{"formula": "Hg6SeTe5", "sg": "P3m1", "case": "+3.6% shear strain between [1-100] and [0001]", "xc": "LAK", "calculated band-gap energy [eV]": 0.00}
{"formula": "Cd2F6Hg", "sg": "C2/m", "xc": "DFT-PBE", "remark": "doubtful: it includes the strain energy of another functional's geometry", "formation energy [eV/atom]": -1.89}
{"formula": "zinc-blende AlAs", "xc": "GW (G0W0@PBE)", "calculated minimum vertical band gap [eV]": 2.717, "observed": "smallest direct gap 3.03 eV (zincblende, 300 K, excitonic gap, high impurity content, photoluminescence)"}
{"formula": "LaLuO3", "sg": "Pnma", "case": "at 4 GPa", "xc": "DFT-PBE", "calculated minimum vertical band gap [eV]": 4.158, "observed": "LaLuO3 (Pnma): optical gap 5.6 eV (at an unstated temperature, on a single crystal)"}
{"formula": "CN5Ti6", "sg": "P2/m", "case": "+3% uniaxial strain along [010]", "xc": "DFT-r2SCAN", "remark": "doubtful: the average over energy may be far from the value at the Fermi level itself, and can even change the other way", "mean density of states in a window of roughly ±0.4 eV centred on EF [states/eV per atom]": 0.393}
{"formula": "ordered Ta0.75Nb0.25NO", "sg": "Cm", "case": "+2% biaxial strain in the (001) plane", "xc": "DFT-r2SCAN", "average electron effective mass [m_e]": 1.21}
{"formula": "orthorhombic GeSe", "case": "-1.5% uniaxial strain along [001]", "xc": "r2SCAN+rVV10", "calculated band-gap energy [eV]": 0.97, "observed": "unstrained GeSe (Pnma): band gap 1.2 eV (optical)"}
{"formula": "O6PbSrTi2", "sg": "Pmm2", "xc": "DFT-PBEsol", "min. optical phonon freq. at Γ (imag. as negative) [cm-1]": 59.36, "orientationally averaged electronic relative permittivity εr,∞": 6.707, "orientationally averaged refractive index in the long-wavelength limit": 2.590, "observed": "Pb0.5Sr0.5TiO3 (alloy): refractive index 2.27 (film, at 532 nm)"}